Computed values

compound, space group, case, expt., theory, result
L10 NiCo, -, at 10 GPa, "NiCo (alloy, Fm-3m) at ambient pressure: saturation moment per atom = 1.235 μB (magnetic induction)", DFT (r2SCAN), magnetic moment per atom 1.3 μ_B/atom
NbWSe4, P-6m2, "-3.6% biaxial strain in the (0001) plane, other dimensions held", -, GFN1-xTB (tight binding), lowest optical phonon frequency at Γ (imaginary shown as negative) 27.32 cm^-1